Calculated properties

Calculations on Ba3GeS5 in Pnma with HSEsol yield a formation energy per atom of -1.81 eV/atom.
Calculations on ZnCaOS in P6_3mc with HSEsol yield a formation energy per atom of -2.03 eV/atom.
In the lab, LiNO3 (R-3c) shows a formation enthalpy of -482.3 kJ/mol (trigonal, 298 K). With PET-OMat (a learned potential that was trained on PBE), at its own relaxed structure and not DFT's, we obtain for LiNO3 in R-3c a formation energy per atom of -0.97 eV/atom.
In experiments on YbAs (Fm-3m), the formation enthalpy is -61.8 kcal/mol, or -1.34 eV/atom (NaCl structure). Calculations on rock-salt YbAs with SCAN yield a formation energy per atom of -1.30 eV/atom.
Experiment gives BaSe (Fm-3m) a formation enthalpy of -89 kcal/mol (298.15 K). With B3LYP, we obtain for rock-salt BaSe in Fm-3m a formation energy per atom of -2.40 eV/atom.
Experiment gives PbNb3 (Pm-3n) a formation enthalpy of -41.6 kJ/mol (high-temperature direct synthesis calorimetry). With r²SCAN+D3, we obtain for A15 PbNb3 a formation energy per atom of 0.01 eV/atom.
In experiments on TeI4 (phase not stated), the formation enthalpy is -45.18 kJ/mol, or -0.09365 eV/atom (298.15 K, vapour pressure). Calculations on ε-TeI4 with BLYP (remark: it relaxed far from the starting structure) yield a formation energy per atom of -0.12 eV/atom.
Calculations on wurtzite-stannite CdLi2GeS4 with SCAN yield a formation energy per atom of -1.00 eV/atom.
In experiments on NdN (Fm-3m), the formation enthalpy is -327 kJ/mol (rock salt). With PBEsol, we obtain for NdN in Fm-3m a formation energy per atom of -1.47 eV/atom.
With r²SCAN-L, we obtain for ZnNa2Ge2S6 in Cc a formation energy per atom of -0.82 eV/atom.
As measured, Bi2O3 (P21/c) has a formation enthalpy of -573.9 kJ/mol. With r²SCANh, we obtain for alpha-Bi2O3 a formation energy per atom of -1.24 eV/atom.
Calculations on HgCs2Se2 in Pbam with AM05 yield a formation energy per atom of -0.88 eV/atom.
With revPBE, we obtain for rhombohedral CsGeBr3 in R3m (remark: it relaxed far from the starting structure) a formation energy per atom of -1.14 eV/atom.
Experiment gives PbPt (P63/mmc) a formation enthalpy of -69.39 kJ/mol (high-temperature direct synthesis calorimetry). Calculations on hexagonal PbPt with SCAN yield a formation energy per atom of -0.26 eV/atom.
Calculations on BaV6O11 in P63/mmc with PBEsol yield a formation energy per atom of -2.52 eV/atom.
As measured, TaMn2 (P63/mmc) has a formation enthalpy of -43.51 kJ/mol (C14 Laves, MgZn2-type, high-temperature direct synthesis calorimetry). Calculations on TaMn2 in P63/mmc with r2SCAN yield a formation energy per atom of -0.09 eV/atom.
In experiments on YIr (Pm-3m), the formation enthalpy is -132 kJ/mol (powder, direct synthesis calorimetry at 1473 K). With RPA, we obtain for B2 YIr in Pm-3m (on the r2SCAN structure) a formation energy per atom of -0.84 eV/atom.
Experiment gives KH3Se2O6 (Pbcn) a formation enthalpy of -1329.1 kJ/mol, or -1.1479 eV/atom (polycrystal, 298.15 K, solution calorimetry). With revPBE+D3, we obtain for KH3Se2O6 in Pbcn a formation energy per atom of -1.03 eV/atom.
In experiments on HfSrO3 (Pnma), the formation enthalpy is -426.26 kcal/mol (298 K). With optB86b-vdW, we obtain for orthorhombic HfSrO3 in Pnma a formation energy per atom of -3.58 eV/atom.
Measurements on MgCr2O4 (Fd-3m) find a formation enthalpy of -1782.7 kJ/mol (298 K). Calculations on MgCr2O4 in Cmcm with r²SCANh yield a formation energy per atom of -2.61 eV/atom.
With PBE0, we obtain for cubic Mo4GaS8 a formation energy per atom of -0.90 eV/atom.
Calculations on RbCuZrS3 in Cmcm with revPBE+D3 yield a formation energy per atom of -1.32 eV/atom.
When K2Si4O9 (β) is measured, the formation enthalpy is -4330.4 kJ/mol (298 K). With HSE06+D3, we obtain for wadeite-type K2Si4O9 a formation energy per atom of -2.82 eV/atom.
In the lab, CaB6 (Pm-3m) shows a formation enthalpy of -28.6 kcal/mol (298 K). Calculations on CaB6 in Pm-3m with r²SCANh yield a formation energy per atom of -0.48 eV/atom.